DFT results

Within DFT (r2SCAN), a (2 1 1) slab of AgMg₂InTe₄ (space group I4̄2m) is found to have a surface energy of 0.4 J/m².
Hf₂(CN₂)N₂ (space group P3̄m1) was studied in hybrid DFT (HSE06), where its calculated least direct gap equals 3.87 eV.
NbFeB (space group P6̄2m) was studied in DFT (r2SCAN), where its volume equals 11 Å³ per atom. In the lab, NbFeB (P-62m) shows a volume of 11.22 Å³/atom (diffraction).
Within hybrid DFT (HSE06), tetragonal strontium stannate (space group I4/mcm) is found to have a formation energy of -2.3 eV per atom.